First-principles data

In the lab, NaSi3BO8 (P-1) shows a = 7.839, b = 12.373, c = 6.807 Å (triclinic feldspar, B ordered in T1o, single crystal, 300 K, C-1 setting, single-crystal X-ray diffraction, on the paper's own axes). With r2SCANh, we obtain for NaSi$_{3}$BO$_{8}$ (P-1) a lattice constant a of 6.803 Å, a lattice constant b of 7.180 Å, a lattice constant c of 7.426 Å, a cell angle α of 115.38 degrees, a cell angle β of 100.66 degrees and a cell angle γ of 107.05 degrees.
As measured, CdSiO3 (P21/c) has a formation enthalpy of -1189 kJ/mol (monoclinic, 298 K). Calculations on monoclinic cadmium metasilicate with vdW-DF-cx yield an energy of formation of -2.19 eV/atom.
Experimentally, ZnS (F-43m) has a Debye temperature of 340 K (β (cubic), single crystal). Calculations on zinc-blende ZnS (F-43m) with r2SCANh yield a Debye temperature of 364 K.
Experiment gives TaC (Fm-3m) a = 4.455 Å (B1 (NaCl), MC_x). With r²SCAN, we obtain for rock-salt tantalum monocarbide (Fm-3m) a lattice constant a of 4.465 Å.
Calculations on Heusler Pd$_{2}$TiIn with r2SCANh yield a volume of 16.3 Å³/atom.
As measured, LaV2Al20 (Fd-3m) has a Debye temperature of 525 K (CeCr2Al20-type cubic, ceramic, calorimetric, heat capacity). Calculations on LaV$_{2}$Al$_{20}$ (Fd-3m) with vdW-DF3-opt2 yield a longitudinal speed of sound of 7.11 km/s, a transverse speed of sound of 4.23 km/s and a Debye temperature of 545 K.
In experiments on InBr (Cmcm), the electronic permittivity is 6.5. With r²SCAN, we obtain for indium(I) bromide (InBr) (Cmcm) an electronic permittivity of 6.84.
When Cu2ZnGeSe4 (I-4) is measured, the band gap is 1.38 eV (powder, diffuse reflectance). With HSEsol, we obtain for stannite CZGSe (I-42m) a calculated band gap of 0.90 eV.
Calculations on CsCl-type IrAl with revPBE yield a volume of 13.9 Å³/atom.
Experiment gives CaF2 (Fm-3m) a zone-centre TO phonon of 257 cm⁻¹ (infrared-active mode). With PBE0, we obtain for calcium fluoride (CaF$_{2}$) (Fm-3m) a TO phonon at Γ of 247 cm⁻¹.
In experiments on Cr (Im-3m), the shear modulus is 115 GPa (polycrystal, 298 K), the Young's modulus is 289 GPa (293 K), the Poisson's ratio is 0.2134 (298 K, quasi-isotropic), the C11 is 339.8 GPa (bcc, 298 K) and the C12 is 68 GPa (cubic, single crystal, 298 K, adiabatic). With HSEsol, we obtain for α-chromium metal an isotropic shear modulus of 117 GPa, an isotropic Young's modulus of 259 GPa, an isotropic Poisson's ratio of 0.107, an elastic constant C11 of 274 GPa, an elastic constant C12 of 27.7 GPa and an elastic constant C13 of 27.7 GPa.
With PBE+D3, we obtain for NiTa2O6 (P42/mnm) an energy of formation of -2.37 eV/atom.
Calculations on half-Heusler ZrCoSb with GGA-PBE yield an energy of formation of -0.76 eV/atom.
As measured, Ni2B (I4/mcm) has a = 4.99, c = 4.244 Å (CuAl2 type). With vdW-DF3-opt2, we obtain for dinickel boride (Ni$_{2}$B) (I4/mcm) a lattice constant a of 4.947 Å and a lattice constant c of 4.248 Å.
In experiments on ZnSnAs2 (I-42d), the Young's modulus is 98 GPa. Calculations on chalcopyrite zinc tin arsenide (I-42d) with PBE0 yield an isotropic shear modulus of 36.1 GPa, an isotropic Young's modulus of 90.7 GPa, an isotropic Poisson's ratio of 0.258, an elastic constant C11 of 93.8 GPa, an elastic constant C12 of 46.1 GPa and an elastic constant C13 of 46.2 GPa.
With r²SCAN, we obtain for BaV6O11 (P63/mmc) a cohesive energy of 6.19 eV per atom.
In experiments on Y (P63/mmc), the longitudinal speed of sound is 4.1 km/s (293 K), the transverse speed of sound is 2420 m/s (α) and the Debye temperature is 256 K (low temperature). With r²SCAN, we obtain for α-yttrium a longitudinal speed of sound of 4.27 km/s, a transverse speed of sound of 2.56 km/s and a Debye temperature of 261 K.
With vdW-DF-cx, we obtain for honeycomb lithium iridate a net moment of 0.16 μB/atom.
In the lab, ReSi (P213) shows a = 4.775 Å (powder). Calculations on ReSi (P213) with MS2 yield a lattice constant a of 4.751 Å.
Calculations on diaspore (AlO(OH)) (Pnma) with r2SCAN+rVV10 yield a cohesive energy of 5.49 eV per atom.
Experiment gives LaP (Fm-3m) a = 6.035 Å (B1). With GGA-PBE, we obtain for rock-salt LaP (Fm-3m) a lattice constant a of 6.052 Å.
In the lab, CeO2 (Fm-3m) shows a highest zone-centre phonon of 462 cm⁻¹ (cubic fluorite, powder, Raman spectroscopy). Calculations on ceria (cerium(IV) oxide) (Fm-3m) with LAK (remark: without LO-TO splitting) yield a top optical phonon of 420 cm-1.
In experiments on PbTe (Fm-3m), the volume is 33.60 Å³/atom (diffraction). Calculations on altaite (lead(II) telluride) with HSE yield a volume of 34.5 Å³/atom.
Measurements on SrCrO4 (P21/c) find a band gap of 2.44 eV (powder, UV-visible diffuse reflectance). Calculations on SrCrO4 (P21/c) with r²SCAN yield a calculated band gap of 3.08 eV.